At the r2SCAN level, Heusler TiFe2Sn shows a density of 8.576 g/cm³, a mean distance to the nearest neighbour of 2.596 Å, a lattice constant a of 5.996 Å and a mean distance from the Sn site to its 8 nearest neighbours of 2.596 Å. In experiments on TiFe2Sn (Fm-3m), a = 6.063 Å (powder, 295 K).

At the r2SCAN level, KMnC3N3 (space group Fm-3m) shows a net moment of 0.12 μB/atom.

According to PBEsol, triiron aluminide (space group I4/mmm) (-1% (001) biaxial strain) has a density of states within about 0.2 eV of the Fermi level of 0.979 states/eV per atom, a spin polarisation near the Fermi level of -35.51 %, a largest spin moment on one atom of 2.300 μB, an energy relative to the unstrained cell of 1.402 meV/atom and a mean in-plane stress, positive in tension of -1.346 GPa. Experimentally, unstrained Fe3Al (Fm-3m) has an ordered moment of 1.46 μB (for Fe, Fe II site, average).

At the N12-SX level, Mg2VO3 (space group Immm) shows a net moment of 0.00 μB/atom.

According to N12, SrLaZn2Si2 (space group C2/m) has a density of states within about 0.4 eV of the Fermi level of 0.506 states/eV per atom.

According to LDA (VWN)+SOC, Sc2NbMo3 (space group R-3m) has a computed band gap of 0.00 eV.

At the HSE06 level, alpha-NiMoO4 (space group C2/m) (+0.8% biaxial strain in the (100) plane) shows a volume of 12.3 Å³/atom.

At the LDA level, Na2ZrSeO6 (space group R-3) (+2% (0001) biaxial strain) shows a computed band gap of 1.78 eV.

At the HSE12s level, BaAl4S7 (space group C2/c) shows a computed band gap of 3.90 eV.

At the WC level, Ca4Bi2O (space group I4/mmm) (+1.5% uniaxial strain along [100]) shows a mean electron mass of 0.19 m_e.

According to PBEsol, 3R beta-CuCNS has an onset of strong absorption (10 per μm) of 3.212 eV, a reflectance at 589 nm of 20.19 %, a refractive index at 589 nm of 2.632, an extinction coefficient at 589 nm of 0.000, a refractive index at 193 nm of 1.894 and an extinction coefficient at 193 nm of 0.626.

According to PBEsol+SOC, GdAgS2 (space group R-3m) has a net moment of 1.74 μB/atom.

At the PET-OMat-S+D3(BJ) (machine-learned potential) level, Sr3Mg2Cu2As4 (space group P-3m1) (remark: without LO-TO splitting) shows a top optical phonon of 293 cm-1.

According to PBEsol, Na2LiSbS4 (space group I-4) (I-4 ordering, 33% unlike pairs) has a computed band gap of 0.00 eV.

According to HSE06+D3, fluorine (space group Cmce) (P = 6 GPa) has a longest distance from F to its first shell of neighbours of 1.386 Å and a change in volume of -28.73 %.

According to TASK, Cr3Ge (space group Fm-3m) (+0.5% (111) biaxial strain) has a density of states within about 0.2 eV of the Fermi level of 0.729 states/eV per atom, a mean Fermi velocity of 2.973 10⁵ m/s, a spin polarisation near the Fermi level of 19.39 % and a largest spin moment on one atom of 3.271 μB.